At the HSEsol level, Pt2CuAl4 [C2/m] (on the lattice of Ni2CuAl4) shows an electronic density of states near the Fermi level (within about 0.2 eV) of 0.231 states/eV per atom.
According to r2SCAN meta-GGA, Sr3Mg2Ag2Bi4 [P-3m1] has a D$_{calc}$ of 6.597 g/cm3, a mean NN distance of 3.050 angstrom, a lattice parameter a of 4.870 angstrom, a lattice parameter c of 16.70 angstrom and a mean radius of the first coordination shell around the bismuth site of 2.899 angstrom.
Measurements on CaSiN2 (Pbca) find an optical gap of 4.5 eV (at an unstated temperature, by diffuse reflectance). At the DFT (PBEsol) level, CaSiN2 [I-42d] shows a computed smallest direct gap of 4.178 eV.
At the HSE12s level, W3VCrN5 [R3m] (at 4.5 GPa) (remark: not the ground state) shows a largest atomic spin magnetic moment of 2.602 μ_B.
At the PET-OMat-S (machine-learned potential) level, MgHgS2 [Cm] shows a lowest q = 0 optical phonon frequency ν$_{opt}$ (minus sign if imaginary) of 26.13 1/cm.
At the rVV10 level, C$_{8}$H$_{9}$N$_{3}$O$_{2}$Se$_{2}$ [P$\bar{1}$, triclinic] shows a cell volume per atom of 11 Å³ per atom.
At the r2SCAN meta-GGA level, Ga2CS [P-4m2] (on the lattice of Al2CS) shows a mean NN distance of 2.070 angstrom and a ⟨d⟩ from the Ga site to its 2 NNs of 1.980 angstrom.
At the WC level, KBa$_{2}$O$_{6}$I [R$\bar{3}$, rhombohedral] shows an E$_{form}$ of -1.8 eV atom⁻¹.